## Hf1 Pd1 Si1 (C2/m)
DFT (r2SCAN) results
D(E) averaged from about 0.2 eV below to about 0.2 eV above E$_F$: 0.356 states/eV per atom
Voigt–Reuss–Hill shear modulus: 87.17 GPa
VRH-averaged elastic modulus E: 225.3 GPa
energy per atom referenced to the Pnma structure: 89.21 meV per atom
VRH Poisson's ratio: 0.292
longitudinal sound speed in the polycrystalline material: 5.252 km s⁻¹

## ordered Ac$_2$Se$_{1.5}$S$_{0.5}$Te (Cm), under uniaxial strain of +0.5% in the [010] direction
DFT (PBEsol) results
calculated band gap: 1.85 eV

## rocksalt TiN (Fm$\bar{3}$m)
DFT (r2SCAN) results
atomic volume: 9.5 Å^3/atom
measured: volume = 9.49 Å³/atom (diffraction)

## ordered Mg$_{0.4}$Cd$_{0.2}$Zn$_{0.4}$O (R$\bar{3}$m)
DFT (PBEsol) results
elastic Debye temperature θ$_D$: 540.5 K